Computed values

When UIrS4 [P2/m] is calculated with r²SCAN+rVV10, the maximum local spin magnetic moment μ$_{spin}$ within a sphere is 1.19 μB.
We ran r²SCAN on CuZn3O(PO4)2 [C2/m] and found that its maximum local spin magnetic moment μ$_{spin}$ within a sphere is 0.72 μB.
When Pb$_{3}$FeF$_{9}$·H$_{2}$O [P$\bar{1}$] is calculated with r²SCAN+U, the maximum local spin magnetic moment μ$_{spin}$ within a sphere is 4.04 μB.
When potassium silver plutonium telluride (K$_{2}$Ag$_{2}$PuTe$_{4}$) [C2/m] is calculated with r²SCAN+rVV10, the maximum local spin magnetic moment μ$_{spin}$ within a sphere is 4.68 μB.
When tin vanadium fluoride (SnVF$_{2}$) [C2/m] is calculated with r²SCAN+U+rVV10, the maximum local spin magnetic moment μ$_{spin}$ within a sphere is 2.26 μB.
When Cu$_{3}$GeO$_{10}$P$_{2}$ [P2$_{1}$/m] is calculated with r²SCAN, the maximum local spin magnetic moment μ$_{spin}$ within a sphere is 0.70 μB and the energy by which the best altermagnetic configuration is favored over the best non-altermagnetic one is -5.9 meV per magnetic atom.
When SrVP$_{2}$O$_{8}$ [C2/m] is calculated with r²SCAN+U, the maximum local spin magnetic moment μ$_{spin}$ within a sphere is 0.80 μB.
When Cr$_{3}$Sr$_{2}$As$_{2}$O$_{2}$ [I4/mmm] is calculated with r²SCAN, the maximum local spin magnetic moment μ$_{spin}$ within a sphere is 3.13 μB. In experiments on it, the ordered moment is 3.34 μB (for Cr, neutron powder diffraction).
We ran r²SCAN+rVV10 on VCs$_{2}$TeSe$_{2}$ [C2/m] and found that its maximum local spin magnetic moment μ$_{spin}$ within a sphere is 0.49 μB.
When La5Co2Ni [I4/mcm] is calculated with r²SCAN, the maximum local spin magnetic moment μ$_{spin}$ within a sphere is 1.44 μB, the splitting between spin-up and spin-down bands averaged over the top 1 eV of filled states is 0.056 eV, the average spin splitting in the lowest 1 eV of unoccupied states is 0.045 eV, the maximal spin polarization P of the charge current is 6 % and the energy by which the best altermagnetic configuration is favored over the best non-altermagnetic one is 16 meV per magnetic atom.
We ran r²SCAN on Hf6CrAs2 [P-62m] and found that its maximum local spin magnetic moment μ$_{spin}$ within a sphere is 2.04 μB.
When thallium lead iron iodide (TlPbFe$_{2}$I$_{8}$) [P1] is calculated with r²SCAN+U+rVV10, the maximum local spin magnetic moment μ$_{spin}$ within a sphere is 3.81 μB.